Simulation summary

Formula, Symmetry, Method, Result, observed
manganese mercury oxide Mn2Hg15O3, No. 12, r2SCAN, largest atomic moment 3.39 μB; magnetisation 0.00 T; size of the spin polarisation at Fermi level 0.0 %; lead of parallel spins over the best other order -25 meV per magnetic atom, -
rock-salt BaSe, Fm-3m, diffusion Monte Carlo on cohesion (with LDA's fixed nodes), cohesive energy by diffusion Monte Carlo 4.68 eV per atom, cohesive energy = 800 kJ/mol (heats of formation)
copper zinc gallium selenide CuZn2GaSe4, No. 82, r2SCANh, calculated band gap 1.6 eV, -
MgH2F4, No. 58, r2SCAN+rVV10, net moment 0.0 μB/atom, -
calcium titanium nickel silicide Ca3Ti3Ni4Si4, No. 164, PBE, energy above competing phases 93 meV/atom; cohesive energy 4.79 eV/atom; states at Fermi level 0.74 per eV per atom, -
KInBr3, P-3, r2SCAN, volume 35 Å³/atom, -
TlV4O10, C2/m, r2SCAN, volume 14 Å³/atom, volume = 13.49 Å³/atom (diffraction)
rubidium chloride RbCl3, No. 205, r2SCAN, net moment 0.0 μB/atom, -
cesium lithium cadmium telluride CsLiCd3Te4, No. 21, r2SCAN+rVV10, energy of formation -0.8 eV/atom, -
niobium nickel boride NbNi2B2, No. 12, PBE, energy of formation -0.4 eV/atom, -
rubidium barium telluride Rb2Ba2Te3, No. 199, r2SCAN+rVV10, volume 41 Å³/atom, -
barium nitride Ba2N, No. 164, r2SCAN+rVV10, density 4.62 g/cm³; cohesive energy 3.72 eV/atom; states at Fermi level 0.60 per eV per atom, -